DFT results

Calculations on Sn4As3 (space group R-3m) with DFT-PBEsol yield a mean atomic volume of 24.7 Å^3/atom. In the lab, it shows a volume of 24.76 Å³/atom (diffraction).
Calculations on trigonal HfSiC$_{2}$ (space group P3m1) with DFT-PBE yield a mean atomic volume of 13.3 Å^3/atom.
With DFT-PBEsol, we obtain for cubic elemental iron (Fe) (space group Fm$\bar{3}$m) (remark: doubtful) a mean atomic volume of 9.8 Å^3/atom. In the lab, Fe (Im-3m) shows a volume of 11.70 Å³/atom (8 K, diffraction).
Calculations on tetragonal Sr$_{2}$SnTiO$_{6}$ (space group P4mm) with rigid-ion Morse (force field) (remark: doubtful) yield a mean atomic volume of 12.8 Å^3/atom.
Calculations on B2 RuTi (space group Pm$\bar{3}$m) with DFT-PBE yield a mean atomic volume of 14.6 Å^3/atom. When it is measured, the volume is 14.47 Å³/atom (diffraction).
Calculations on tetragonal ThGaSi (space group I$\bar{4}$m2) with DFT-PBEsol yield a mean atomic volume of 20.8 Å^3/atom.
Calculations on monoclinic RhPd$_{2}$ (space group C2/m) with MACE-MPA-0 (machine-learned potential) yield a mean atomic volume of 15.0 Å^3/atom.
With SevenNet-l3i5 (machine-learned potential), we obtain for monoclinic HfZrN$_{2}$ (space group C2/m) a mean atomic volume of 12.0 Å^3/atom.
With DFT-PBE, we obtain for orthorhombic HfTiSi$_{2}$ (space group Pmc2$_{1}$) a mean atomic volume of 16.1 Å^3/atom.
Calculations on orthorhombic Si$_{2}$CGe (space group Pmn2$_{1}$) with PET-MAD-S 1.6 (machine-learned potential) yield a mean atomic volume of 14.8 Å^3/atom.
Calculations on tetragonal diplatinum silicide (Pt$_{2}$Si) (space group I4/mmm) with DFT-PBEsol yield a mean atomic volume of 15.3 Å^3/atom. When it is measured, the volume is 15.49 Å³/atom (diffraction).
With PET-OMAD-S (machine-learned potential), we obtain for orthorhombic Ca$_{2}$InN (space group Cmcm) a mean atomic volume of 21.4 Å^3/atom. Experiment gives Ca2InN (Cmcm) a volume of 22.16 Å³/atom (diffraction).
Calculations on 3R-moly disulfide with PET-OMat-S+D3(BJ) (machine-learned potential) yield a mean atomic volume of 17.5 Å^3/atom. In the lab, it shows a volume of 17.61 Å³/atom (diffraction).
Calculations on wurtzite aluminium nitride with WC yield a mean atomic volume of 10.6 Å^3/atom. In the lab, AlN (P63mc) shows a volume of 10.43 Å³/atom (diffraction).
With PBE+D3(BJ), we obtain for MoSeTe (space group P21/m) a mean atomic volume of 22.3 Å^3/atom.
With RPBE, we obtain for Ba6N2BiSb (space group P-6m2) a mean atomic volume of 36.7 Å^3/atom.
With PET-OMat-S (machine-learned potential), we obtain for trigonal RhCo$_{2}$ (space group P$\bar{3}$m1) a mean atomic volume of 12.2 Å^3/atom.
With DFT-PBEsol, we obtain for cubic KNaTe (space group F$\bar{4}$3m) a mean atomic volume of 38.3 Å^3/atom. Experimentally, KNaTe (Pnma) has a volume of 33.78 Å³/atom (diffraction).
With PET-MAD-S 1.6 (machine-learned potential), we obtain for HfZr (space group R-3m) a mean atomic volume of 23.0 Å^3/atom.
With PBE+D3(BJ), we obtain for monoclinic AlIn$_{2}$GaTeSe$_{3}$ (space group Cm) a mean atomic volume of 28.2 Å^3/atom.
Calculations on monoclinic Fe$_{4}$Ni (space group C2/m) with DFT-PBE yield a mean atomic volume of 11.6 Å^3/atom.
Calculations on monoclinic Mg$_{2}$In$_{4}$SbAs (space group Cc) with DFT-PBEsol yield a mean atomic volume of 24.6 Å^3/atom.
Calculations on tetragonal SnSiS$_{4}$ (space group P$\bar{4}$m2) with PET-MAD-S 1.6+D3(BJ) (machine-learned potential) yield a mean atomic volume of 23.3 Å^3/atom.
Calculations on orthorhombic VNbO$_{4}$ (space group Pmn2$_{1}$) with DFT-PBE (remark: doubtful) yield a mean atomic volume of 11.3 Å^3/atom.